Computed values

When pseudobrookite MgTi2O5 (5 GPa) is calculated with PBEsol, the V/N is 11 Å³/atom. Experiment gives MgTi2O5 (Cmcm) at ambient pressure a volume of 11.37 Å³/atom (diffraction).
We ran TPSS on a sheet of GeSSe and found that its ionisation energy is 5.6 eV.
When Ba2ZrPbO6 (barium zirconium lead oxide) (P4/mmm) (+2.4% equibiaxial strain in (001)) is calculated with rSCAN, the reciprocal of the direction-averaged inverse hole effective mass is 1.540 m0.
When YSc2InN4 (yttrium scandium indium nitride) (Pmm2) (+2% equibiaxial strain in (001)) is calculated with PET-OMAD-S (machine-learned potential), the V/N is 13 Å³/atom.
We ran HSEsol on CrVO4 (chromium vanadium oxide) (Cmcm) (constrained to the CrPO4 lattice) and found that its calculated band gap is 3.0 eV. As measured, unstrained CrVO4 (orthorhombic CrVO4-type (phase III), Cmcm) has a band gap of 2.62 eV (powder, 300 K, optical absorption).
When the Fe-Co compound Fe2Co (Fmmm) (-0.75% equibiaxial strain in (010)) is calculated with LDA, the net spin moment is 2.3 μB/atom.
When 2H-CuAlO2 (P63/mmc) is calculated with PBEsol, the lattice constant a is 2.849 angstrom, the c is 11.29 angstrom, the crystallographic density D_x is 5.128 g/cm³, the average nearest-neighbor distance ⟨d_NN⟩ is 1.868 angstrom, the minimum first-shell distance around Cu is 1.855 angstrom and the maximum distance from Cu to its first-shell neighbors is 1.855 angstrom. Measurements on it find a = 2.863, c = 11.314 Å (delafossite, 2H). Measurements on CuAlO2 (delafossite, R-3m) find a density of 5.06 g/cm³.
We ran optB88-vdW on Ta3Hf2N5 (tantalum hafnium nitride) (Amm2) and found that its average DOS within approximately ±0.2 eV of the Fermi level is 0.472 states/eV per atom.
We ran PBEsol on face-centered cubic Ti and found that its V/N is 17 Å³/atom. In the lab, Ti (P63/mmc) shows a volume of 17.64 Å³/atom (diffraction).
We ran HSE03 on CuAu-I GaAlAs2 and found that its calculated band gap is 1.8 eV.
When a two-dimensional (2D) nanosheet of VSe2 (vanadium selenide) is calculated with PBE, the average DOS within approximately ±0.2 eV of the Fermi level is 0.477 states/eV per atom, the degree of spin polarisation around E_F is -9.93 %, the mean in-plane stiffness (2D Young's modulus) is 65.80 N/m and the largest local spin magnetic moment μ_spin is 0.726 μB.
When Ge3Si3N8 (P-6) (-3% equibiaxial strain in (0001)) is calculated with PBEsol, the ΔE vs. the undeformed cell is 30.19 meV/atom and the half-trace of the in-plane stress tensor (compression negative) is -14.22 GPa.
When Sc2F3Cl3 (P-6m2) is calculated with r2SCAN+rVV10, the heat of formation is -2.8 eV per atom.
When ZrTiN2 (zirconium titanium nitride) (R-3m) is calculated with LDA (VWN), the average DOS within approximately ±0.2 eV of the Fermi level is 0.389 states/eV per atom.
We ran PBEsol on Fe3TeO6 (R3) and found that its average DOS within approximately ±0.2 eV of the Fermi level is 1.011 states/eV per atom, its degree of spin polarisation around E_F is -25.92 % and its largest local spin magnetic moment μ_spin is 3.682 μB.
When a sheet of NbTe2 is calculated with PET-MAD-S 1.6 (machine-learned potential) (remark: without LO-TO splitting), the top zone-centre optical mode is 268 cm-1.